DFT results

crystal; space group; system; measured; method; remark; result
NbMoN(11-20) surface; P3m1, no. 156; 4.6 Å film; -; PBEsol; -; average DOS within approximately ±0.2 eV of the Fermi level 1.007 states/eV per atom
MgLaSn; P31m; -; -; HSE06; -; average DOS within approximately ±0.4 eV of the Fermi level 0.666 states/eV per atom
RhCo2Al3(110) surface; P4/mmm, no. 123; 8.2 Å film; -; r²SCAN; -; magnetization M 0.16 Bohr magnetons per atom
silicon diselenide (SiSe2); P2_1/c, no. 14; Ag substitutional on Si (AgSi) (site 1 of 2), 12.5% Ag; -; r2SCAN+D3(BJ); -; "avg. dopant–NN distance (4 neighbors) 2.761 Å; atomic volume change ΔΩ/Ω0 0.238 %"
ScBi2SbSe6; -; P substitutional on Se (PSe) (site 2 of 6) in a sheet, 1 in 24; -; HSE06; doubtful; workfunction 6.10 eV
In4Ga4SSe7; Cm, no. 8; Fe substitutional on Ga (FeGa) (site 1 of 4), 1 in 8; -; HSE06+D3(BJ); doubtful; calculated largest eigenvalue gap in the neighborhood of the Fermi level 0.366 eV
ScZn2Ga2; I4/mmm, no. 139; Si substitutional on Ga (SiGa), 1 in 10; -; r²SCAN; -; substitution energy E_sub 0.22 eV
D022 TaAl3; I4/mmm; Re substituting for Ta, 1 in 9; -; LDA; doubtful: it includes the strain energy of another functional's geometry; substitution energy E_sub 0.88 eV
YB2C(010) surface; Pbam, no. 55; 10.2 Å film; -; r²SCAN; -; average DOS within approximately ±0.2 eV of the Fermi level 0.241 states/eV per atom
Ni; Fm-3m; -; ordered moment = 0.6 μB (for Ni, reduced to saturation at 0 K); LDA; -; "average DOS within approximately ±0.2 eV of the Fermi level 1.712 states/eV per atom; average band velocity magnitude at EF 2.790 10⁵ m/s; spin polarisation of the electronic states near the Fermi level -79.33 %; max. atomic spin moment ms 0.616 Bohr magnetons"
InGa4P4As(010) surface; Cm, no. 8; 3.9 Å film; -; HSE06; -; "mean nearest-neighbour (NN) spacing 2.324 Å; distance between the top and bottom atomic planes of the slab 2.919 Å; shortest interatomic contact 2.285 Å"
Nb2PdSi2; P4/mbm, no. 127; -; -; PET-MAD-S 1.6 (machine-learned potential); -; compression modulus 199 GPa
SrFeRhAs2(100) surface; I-4m2, no. 119; 7.9 Å film; -; HSE06; -; workfunction 3.90 eV
LiFeHfTiO6; R3, no. 146; -; -; PBEsol; -; "G_VRH 56.98 GPa; Young's modulus (Voigt–Reuss–Hill average) 150.8 GPa; elastic modulus C11 268.8 GPa; elastic modulus C12 128.7 GPa; elastic modulus C13 74.54 GPa; elastic modulus C33 210.2 GPa"
Cu3AgZn2Si2S8; C2, no. 5; -; -; PBEsol; -; volume 18.2 Å3/atom
cubic double perovskite strontium chromium rhenium oxide; -; -; a = 7.815 Å (powder, X-ray diffraction); PBEsol; doubtful; "lattice parameter along the a axis 7.766 Å; ρ 7.226 g cm⁻³; mean nearest-neighbour (NN) spacing 2.095 Å; average distance from Sr to its 12 nearest neighbors 2.746 Å"